CaMgSnTe3 (P3m1) by HSE → calculated energy gap 1.2 eV
Mg2MnGeO6 (R-3) by r2SCAN+U → shear modulus μ 106 GPa, E-modulus 266 GPa
sodium peroxide (P-62m) by GGA-PBEsol → formation energy -1.1 eV per atom [experiment: formation enthalpy -510.9 kJ/mol (298 K)]
BiTi2O4 (C2/c) by r²SCAN → total magnetic moment per atom 0.0 μB per atom
AlSi2C2N (Pmn21) by r²SCAN → mass per unit volume 3.23 g/cm^3, atomization energy per atom 6.19 eV per atom
Ti12O23(O2) (Cm), neutral vacant titanium site by r²SCAN → M_tot(with vacancy) − M_tot(pristine) 0.00 μ_B
Nb3Al2C2 (I4/mmm), (001)-oriented surface by r²SCAN → E_surf 1.4 J m-2
KAlSi3O8 (P-1) by GGA-PBEsol → total magnetic moment per atom 0.0 μB per atom
Sc2NiAs (Pmc21), (112) surface, no spin by r²SCAN → E_surf 1.4 J m-2
Dy10TiSi9O34 (Cm) by r²SCAN → bulk elastic modulus 143 GPa
Li12Mg3Hf2Zr7N18 (C2/m), (001)-oriented surface by r²SCAN → E_surf 0.5 J m-2
Mn10RhPd33I2 (Amm2), (001)-oriented surface by r²SCAN → E_surf 0.1 J m-2
Sr9Bi2Te6 (P-3m1), (0001)-oriented surface by r2SCAN+rVV10 → ionization potential 2.2 eV
Sn2BiTe (R-3m) by r2SCAN+rVV10 → weighted surface energy γ̄ (Wulff shape) 0.38 J m-2, flatness of the equilibrium crystal shape 1, crystal elongation from the Wulff construction 1, particle sphericity from the Wulff construction 0.91, ΔE_f (5 nm particle) 0.043 eV per atom
iridium(IV) sulfide (P-3m1) by optB86b-vdW → mean atomic volume 17 Å3/atom [experiment: IrS2 (Pnma): volume 16.54 Å³/atom (diffraction)]
Al5Ge (Cmmm), (010)-oriented surface by r²SCAN → E_surf 0.8 J m-2